Simulation summary

GGA-PBEsol gives ordered Hg$_{0.5}$Cd$_{0.5}$Se$_{0.25}$Te$_{0.75}$ (space group No. 156) a volume of 33.0 Å³/atom. SevenNet-l3i5 (machine-learned potential) gives YGe$_3$ (space group No. 63) (at 8 GPa) a volume of 19.2 Å³/atom. PET-OMat-S (machine-learned potential) gives SnRb$_2$SeTe (space group No. 11) a volume of 44.6 Å³/atom. rVV10 predicts that C4H12Br4FeAs (space group F-43m) has a volume of 14.9 Å³/atom. PET-OMat-S (machine-learned potential) predicts that FeMn3Pd3 (space group Cm) (remark: not the ground state) has a volume of 14.2 Å³/atom. rVV10 predicts that C$_2$H$_4$As$_4$ (space group No. 9) has a volume of 16.0 Å³/atom. r²SCAN predicts that BAl4N2P3 (space group I-4m2) has a volume of 14.2 Å³/atom. GGA-PBEsol gives Ni (space group Im-3m) a volume of 10.5 Å³/atom. Experimentally, Ni (Fm-3m) has a volume of 10.94 Å³/atom (diffraction). SCAN predicts that GaMn$_4$C$_2$As (space group No. 187) (at 3 GPa) has a volume of 11.0 Å³/atom. HSE gives Sn$_4$AuP$_2$ (space group No. 12) a volume of 24.8 Å³/atom. BEEF-vdW predicts that Zr2Pt2Te3Se5 (space group Pm) (+1.6% uniaxial strain along [010]) has a volume of 28.2 Å³/atom. rVV10 predicts that Hg$_2$PdK$_2$Cl$_8$ (space group No. 12) has a volume of 26.2 Å³/atom. GGA-PBEsol gives Ti$_2$TaSiC$_4$ (space group No. 156) a volume of 12.5 Å³/atom. GGA-PBEsol predicts that CeCu2Si2 (space group I4/mmm) has a volume of 15.8 Å³/atom. In the lab, CeCu2Si2 (I4/mmm) shows a volume of 16.59 Å³/atom (198 K, diffraction). PET-OMat-S (machine-learned potential) predicts that Ni5Si (space group Cmmm) (-0.8% biaxial strain in the (001) plane) has a volume of 10.6 Å³/atom. PET-MAD-S 1.6 (machine-learned potential) gives InPd$_2$Zr$_2$P (space group No. 122) (+0.75% biaxial strain in the (100) plane) a volume of 19.9 Å³/atom. revTPSS gives hafnium mononitride (HfN) (space group No. 216) a volume of 14.6 Å³/atom. Experiment gives HfN (Fm-3m) a volume of 11.53 Å³/atom (diffraction). r²SCAN gives HgAg$_2$SiS$_2$Se$_2$ (space group No. 5) a volume of 23.9 Å³/atom. HSE gives CdCr2TiO6 (space group R3) a volume of 10.5 Å³/atom. GGA-PBEsol gives Zr2InN (space group P63/mmc) (+1% uniaxial strain along [0001]) a volume of 17.1 Å³/atom. PET-MAD-S 1.6 (machine-learned potential) gives ordered Hf$_{0.125}$Ti$_{0.875}$O$_2$ (space group No. 1) (-2% uniaxial strain along [001]) a volume of 11.0 Å³/atom. WC predicts that lutetium niobate (LuNbO$_4$) (space group No. 141) has a volume of 13.9 Å³/atom. MACE-MPA-0 (machine-learned potential) gives La$_3$GeS$_2$ (space group No. 15) a volume of 27.3 Å³/atom. GGA-PBEsol gives InCsBr$_3$ (space group No. 148) a volume of 36.6 Å³/atom. PET-OMAD-S (machine-learned potential) gives Hf$_2$YN$_3$ (space group No. 139) a volume of 12.2 Å³/atom. MACE-MPA-0 (machine-learned potential) predicts that GaNi$_2$Pt (space group No. 119) has a volume of 12.8 Å³/atom. BEEF-vdW gives β-MoSi2 (space group P6222) (-0.8% biaxial strain in the (10-10) plane) a volume of 13.3 Å³/atom. When unstrained MoSi2 (I4/mmm) is measured, the volume is 13.42 Å³/atom (diffraction). GGA-PBEsol gives NiPO4 (nickel(III) phosphate) (space group I41/a) (at 6 GPa) a volume of 10.1 Å³/atom. PET-OMat-S (machine-learned potential) predicts that Ti4FeCo3 (space group I4/mmm) (I4/mmm order with 42% unlike pairs) has a volume of 13.1 Å³/atom. GGA-PBEsol gives kesterite-type copper zinc tin sulfide a volume of 19.4 Å³/atom. In experiments on it, the volume is 20.02 Å³/atom (293 K, diffraction). mBEEF predicts that indium(III) antimonide (InSb) (space group No. 136) has a volume of 37.1 Å³/atom. Experimentally, InSb (F-43m) has a volume of 34.12 Å³/atom (diffraction). SevenNet-l3i5 (machine-learned potential) gives AgTmSe2 (space group R-3m) (remark: doubtful: it relaxed to a cell whose proportions differ from the given one's by over 8%) a volume of 24.0 Å³/atom.